Simulation summary

When AgRu in P-6m2 is calculated with DFT-PBEsol, the softest optical mode frequency at q = 0 (negative if unstable) is 90.28 cm^-1. When a sheet of LaLuGeI2 (+2.4% biaxial strain in its plane) is calculated with PET-MAD-S 1.6+D3(BJ) (machine-learned potential), the elastic strain energy is 7.884 meV per atom and the mean in-plane stress (σxx + σyy)/2 (negative in compression) is 1.665 N/m. We ran DFT-PBE on monoclinic PbCdSnTe3 in Cm (+4.5% uniaxial strain parallel to [100]) and found that its elastic strain energy is 4.879 meV per atom and its longitudinal stress in uniaxial tension (+) or compression (−) is 0.982 GPa. When rhombohedral LaScB2O6 in R-3 (-0.75% uniaxial strain parallel to [11-20]) is calculated with SCAN, the atomic volume is 11.7 Å^3/atom. We ran PET-OMat-S (machine-learned potential) on orthorhombic Ru3Pt in Pmm2 (-0.8% uniaxial strain parallel to [010]) and found that its atomic volume is 14.2 Å^3/atom. When B3PSb2 in P3m1 (-1% biaxial strain in the (0001) plane) is calculated with DFT-r2SCAN, the atomic volume is 15.6 Å^3/atom. When tetragonal Ba2TiSnO6 in P4/mmm (+2% uniaxial strain parallel to [001]) is calculated with DFT (LDA), the computed energy band gap is 2.29 eV. When monoclinic Cu2InAlO4 in C2/m (-1% uniaxial strain parallel to [100]) is calculated with DFT-PBEsol (remark: doubtful), the directionally averaged hole effective mass (harmonic mean) is 2.777 m_0 and the longitudinal stress in uniaxial tension (+) or compression (−) is -3.165 GPa. When rhombohedral Hf4ZrC4O in R3m is calculated with optB88-vdW, the DOS within ~0.2 eV of EF is 0.273 states/eV per atom. We ran SevenNet-l3i5 (machine-learned potential) on double perovskite Cs2CuBiCl6 in Fm-3m (at 8 GPa) and found that its softest optical mode frequency at q = 0 (negative if unstable) is 33.24 cm^-1. When KLaZrNbO6 in F-43m (at 10 GPa) is calculated with DFT-PBEsol, the computed energy band gap is 0.00 eV. We ran DFT-PBEsol on trigonal Mg3CdZn2O6 in P3m1 (at 5 GPa) and found that its electron effective mass m* is 0.31 m_0. We ran DFT-PBE on rhombohedral ordered In1.5Al0.5O3 in R3 (-1.6% uniaxial strain parallel to [0001]) and found that its electron effective mass m* is 0.20 m_0. When rhombohedral LaAgO2 in R-3m is calculated with DFT-PBEsol, the softest optical mode frequency at q = 0 (negative if unstable) is 86.81 cm^-1, the mean high-frequency relative permittivity is 4.923, the long-wavelength index of refraction (isotropic average) is 2.219 and the birefringence Δn (ne − no) is -0.078. When orthorhombic V2MnO3F3 in Pmn21 is calculated with PBE+U, the cell parameter a is 9.350 Å, the lattice parameter b is 4.726 Å and the length of lattice vector c is 4.795 Å. When B2 ScCu in Pm-3m is calculated with DFT-r2SCAN, the DOS within ~0.2 eV of EF is 0.635 states/eV per atom, the ⟨vF⟩ is 5.420 10⁵ m/s, the G_VRH is 43.07 GPa, the Hill Young's modulus EH is 112.3 GPa, the C11 is 140.5 GPa and the C12 is 72.48 GPa. We ran DFT-PBE on orthorhombic ordered W0.5Mo0.5N in Pmma ((010) in-plane biaxial strain of +1.2%) and found that its cell parameter a is 5.813 Å, its lattice parameter b is 2.835 Å, its length of lattice vector c is 5.009 Å, its density is 12.38 g/cm³, its average nearest-neighbor distance ⟨dNN⟩ is 2.193 Å and its smallest first-neighbour distance of molybdenum is 2.209 Å. We ran DFT-PBEsol on monoclinic ScGa3O6 in Cm ((001) in-plane biaxial strain of +3%) and found that its atomic volume is 11.6 Å^3/atom. When an ultrathin sheet of CuTe is calculated with DFT-PBE (remark: doubtful), the DOS within ~0.2 eV of EF is 0.318 states/eV per atom. When monoclinic TiPtNi2Si4 in Pm is calculated with DFT-r2SCAN (remark: doubtful: it includes the strain energy of another functional's geometry), the ΔHf is -0.41 eV/atom. In experiments on GaP (F-43m), the shear modulus is 56.5 GPa, the Young's modulus is 140 GPa, the C11 is 140.5 GPa (zinc blende, 300 K), the C12 is 62.5 GPa (cubic, single crystal) and the C44 is 70.47 GPa (single crystal, 300 K). When zinc-blende GaP in F-43m is calculated with AM05, the G_VRH is 52.92 GPa, the Hill Young's modulus EH is 130.7 GPa, the C11 is 132.2 GPa, the C12 is 57.03 GPa and the C44 is 66.54 GPa. When trigonal YScInN3 in P3m1 is calculated with r2SCAN+rVV10, the electron effective mass m* is 0.49 m_0. Experimentally, MoSSe (P3m1) has an optical gap of 1.68 eV (film, 1 layer, photoluminescence). We ran GW (G0W0@PBE) on hexagonal MoSSe in P63mc (remark: doubtful) and found that its computed energy band gap is 0.98 eV. When tetragonal MgAg2SiS4 in I-4 ((001) in-plane biaxial strain of +4.5%) is calculated with SevenNet-0 (machine-learned potential), the elastic strain energy is 12.23 meV per atom and the mean in-plane stress σ∥ (positive = tensile) is 1.962 GPa. We ran SevenNet-l3i5 (machine-learned potential) on SnSi3O8 in P3 and found that its atomic volume is 18.0 Å^3/atom. When a sheet of TaSnS2Se2 (+0.8% biaxial strain in its plane) is calculated with revPBE (remark: doubtful), the work function φ is 5.17 eV. When MgSiO3 (Pbca) at ambient pressure is measured, the volume is 10.41 Å³/atom (diffraction). When MgSiO3 in C2/m (at 6 GPa) is calculated with PET-OMAD-S (machine-learned potential), the atomic volume is 9.6 Å^3/atom. When rhombohedral ordered Sn0.8Si0.2 in R-3m is calculated with DFT-PBEsol, the K0 is 47 GPa. When Ba2ZrHfO6 in P4/mmm (at 10 GPa) is calculated with DFT (LDA), the atomic volume is 13.5 Å^3/atom. In the lab, Mg2LaCu9 (P63/mmc) shows a = 5.073 Å (TbCu9Mg2 type). We ran DFT (LDA) on hexagonal Mg2LaCu9 in P63/mmc and found that its density is 7.510 g/cm³, its average nearest-neighbor distance ⟨dNN⟩ is 2.522 Å, its cell parameter a is 4.955 Å, its length of lattice vector c is 15.80 Å and its average distance from the La site to its 20 nearest neighbors is 3.123 Å. When monoclinic GaAl2Sb3 in Cm (atomic ordering with Cm symmetry) is calculated with DFT-PBE, the atomic volume is 30.2 Å^3/atom. We ran PET-MAD-S 1.6 (machine-learned potential) on trigonal SrZn2P2 in P-3m1 and found that its atomic volume is 20.5 Å^3/atom.